Crystal & Space group & System & Functional & Remark & Result & measured \\
\hline
orthorhombic FeCoNi$_{2}$B$_{2}$ & Fmm2 & (110) facet, slab thickness = 7.3 Å & GGA-PBE & - & DOS within ~0.2 eV of E$_{F}$ 0.850 states/eV per atom; spin polarization near the Fermi level -43.37 %; largest local spin magnetic moment μ$_{spin}$ 2.655 Bohr magnetons & - \\
orthorhombic CoFe & Cmme & (110) facet, slab thickness = 9.1 Å & r2SCAN meta-GGA & - & electron work function 4.3 eV & - \\
hcp Pb & - & - & PW91 & - & calculated band-gap energy 0.0 eV & Pb (Fm-3m): band gap = 0 eV (a metal, no gap) \\
rhombohedral HgZnSeTe & R3m & (11$\bar{2}$0) facet, slab thickness = 8.6 Å & HSE06 hybrid DFT & - & ionization potential (IP) 5.8 eV & - \\
Al3GaNAs3 & Cm & - & GFN1-xTB (tight binding) & - & V/N 19 Å^3/atom & - \\
quartz-type GeO$_{2}$ & - & (0001) facet, slab thickness = 7.7 Å & DFT-LDA & doubtful: it includes the strain energy of another functional's geometry & surface energy 0.8 J/m2 & - \\
trigonal ordered InSb$_{0.75}$As$_{0.25}$ & P3m1 & aluminum-on-indium substitution (Al$_{\mathrm{In}}$) (site 4 of 4), substituted fraction x = 1/16 & GGA-PBEsol & - & substitution energy E$_{sub}$ -0.2 eV & - \\
Y$_{2}$CSe & - & film with its surfaces parallel to the (11$\bar{2}$0) planes, about 7 Å thick, orientation given in the ordered crystal's axes, with tellurium in place of the outermost selenium & GGA-PBEsol & - & calculated band-gap energy 0.7 eV & - \\
trigonal GaAlB$_{2}$N$_{4}$ & P3m1 & - & GGA-PBEsol & - & lattice parameter a 2.862 Å; unit-cell edge length c 9.453 Å & - \\
YNi3Rh2 & P6/mmm & - & GGA-PBEsol & - & total magnetic moment per atom 0.1 μB per atom & - \\
B2NP & P3m1 & (11-20) surface, 5.8 Å film & GGA-PBE & - & ionization potential (IP) 5.3 eV & - \\
Hf7ZrCN7 & P1 & - & GGA-PBEsol & - & lattice parameter a 3.145 Å; b-axis lattice constant 5.443 Å; unit-cell edge length c 11.27 Å & - \\
orthorhombic BaAg$_{2}$SnS$_{4}$ & I222 & iron-on-tin substitution (Fe$_{\mathrm{Sn}}$), substituted fraction x = 1/4 & r2SCAN meta-GGA & - & substitution energy E$_{sub}$ 0.6 eV & - \\
half-Heusler ScAuSn & F-43m & (110) surface, 4.5 Å film & GGA-PBEsol & - & surface energy 1.3 J/m2 & - \\
hexagonal HfSi & P6$_{3}$/mmc & (11$\bar{2}$0) facet, slab thickness = 5.6 Å & GGA-PBE & - & DOS within ~0.2 eV of E$_{F}$ 1.061 states/eV per atom & - \\
rhombohedral ordered Zr$_{0.5}$Ti$_{0.5}$C & R$\bar{3}$m & yttrium-on-zirconium substitution (Y$_{\mathrm{Zr}}$), substituted fraction x = 1/7 & GGA-PBE & - & lattice parameter a 3.227 Å; unit-cell edge length c 15.72 Å; average nearest-neighbor distance at the 6-coordinate dopant site 2.391 Å; change in average atomic volume 1.464 % & - \\
monoclinic NbMo$_{3}$As$_{4}$ & Pm & neutral arsenic-on-molybdenum antisite (As$_{\mathrm{Mo}}$) (site 2 of 3), -1% biaxial strain in the (001) plane of the ordered structure, 32-atom supercell & GGA-PBEsol & - & average nearest-neighbor outward relaxation at the defect site 0.073 Å; maximum change in position of a host atom 0.191 Å & - \\
hexagonal CsNa$_{2}$ & P6$_{3}$/mmc & - & DFT-LDA & - & calculated band-gap energy 0.0 eV & - \\
tetragonal PdPt & P4/nmm & (100) facet, slab thickness = 4.1 Å & DFT-LDA & - & DOS within ~0.2 eV of E$_{F}$ 2.516 states/eV per atom & - \\
Bi$_{3}$SbSe$_{6}$ & - & freestanding sheet & PBE+D4 & doubtful & ionization potential (IP) 5.9 eV & - \\
ilmenite CdSnO$_{3}$ & - & - & PET-OMat-S+D3(BJ) (machine-learned potential) & - & V/N 13 Å^3/atom & - \\
Hf3CN2 & Immm & (001) surface, 14.5 Å film & SevenNet-l3i5 (machine-learned potential) & - & surface energy 1.9 J/m2 & - \\
monoclinic Y$_{2}$TaNbO$_{8}$ & C2 & phosphorus-on-oxygen substitution (P$_{\mathrm{O}}$) (site 1 of 4), substituted fraction x = 1/16 & GGA-PBEsol & - & net μ$_{spin}$ per cell 1 Bohr magnetons; largest local spin magnetic moment μ$_{spin}$ 0.323 Bohr magnetons & - \\
trigonal Te & - & - & GGA-PBEsol & - & calculated direct band gap 0.308 eV & band gap = 0.33 eV \\
delafossite AgAlO2 & R-3m & neutral Ag vacancy, 28-atom cell, from the pure elements & SevenNet-l3i5 (machine-learned potential) & - & formation enthalpy 0.7 eV & - \\
trigonal In$_{5}$AlN$_{6}$ & P3m1 & - & GGA-PBEsol & - & lattice parameter a 3.464 Å; unit-cell edge length c 16.91 Å & - \\
RuFeCoSi & F-43m & (110) surface, 4.0 Å film & MACE-MPA-0 (machine-learned potential) & - & surface energy 1.9 J/m2 & - \\
BNbO4 & I41/amd & - & HSE06@PBE & - & calculated band-gap energy 4.7 eV & - \\
Sc2GaAlO6 & R3 & Ge substituting for Ga, 1 in 4 & PET-OMat-S (machine-learned potential) & - & substitution energy E$_{sub}$ 1.4 eV & - \\
Zr2SnPtS8 & C2/m & sheet, 1 layer & SCAN & - & E$_{vac}$ − E$_{CBM}$ 5.4 eV & - \\
cubic KTl$_{2}$Bi & Fm$\bar{3}$m & (110) facet, slab thickness = 5.8 Å & GGA-PBE & doubtful & electron work function 2.9 eV & - \\
monoclinic Cu$_{4}$Bi$_{3}$SbS$_{8}$ & Pm & - & DFT-LDA & - & effective mass of electrons 0.46 m0 & - \\